Calculated properties

| compound | symmetry | system | functional | remark | result | experiment |
|---|---|---|---|---|---|---|
| orthorhombic HfZrO₃Te | Pmm2, no. 25 | atomically thin sheet, 2L | HSE06@PBE | - | theoretical electronic band gap 1.3 eV | - |
| trigonal W₃MoS₇Se | P3m1, no. 156 | substitutional Sb on the S site (site 3 of 7), dopant: Sb, 4.76% | DFT-PBE | doubtful | total spin magnetic moment of the cell 0.174 μ_B; largest local spin magnetic moment μ_spin 0.065 μ_B | - |
| monoclinic Fe₃Ni₂(110) | C2/m, no. 12 | 11.3 Å slab | DFT-PBEsol | - | specific surface energy 2.6 J/m² | - |
| monoclinic HfTiO₄ | P2₁/m, no. 11 | - | PET-OMat-S (machine-learned potential) | - | volume 19 Å³/atom | - |
| ZnCdC2O6 | R-3 | - | DFT (LDA) | - | theoretical electronic band gap 3.3 eV | - |
| rhombohedral TiPS₃ | R-3, no. 148 | - | optB86b-vdW | - | DOS at EF 0.591 states/eV per atom | - |
| beta-GaSe | P63/mmc | sheet, 1 layer | r²SCAN+D3(BJ) | - | cleavage energy Ecl 0.3 J/m² | - |
| monoclinic Sr₂MgB₂O₆(100) | C2/m, no. 12 | 11.8 Å slab | PBE0@PBE | - | theoretical electronic band gap 5.6 eV | bulk Sr2MgB2O6 (C2/m): optical gap = 7.21 eV (single crystal, UV cut-off edge in transmission) |